Task: estimate the HSE06 hybrid DFT result for RbCuSe (Pmma).
Answer: computed least direct gap 2.43 eV

Q: What does DFT (PBE) give for Th<sub>3</sub>N<sub>4</sub> (R-3m)?
A: The volume is 17.1 Å³ per atom.
Experimentally, it has a volume of 16.94 Å³/atom (diffraction).

Task: estimate the r2SCAN+rVV10 result for ReF<sub>6</sub> (R-3m).
Answer: largest atomic moment 0.43 μB, magnetisation 0.00 T and lead of parallel spins over the best other order -1 meV per magnetic atom

Q: What does r2SCAN meta-GGA give for NaMn4P3 (P4/mmm)?
A: The density is 3.76 g/cm³, the energy above competing phases is 46 meV/atom and the cohesive energy is 3.59 eV/atom.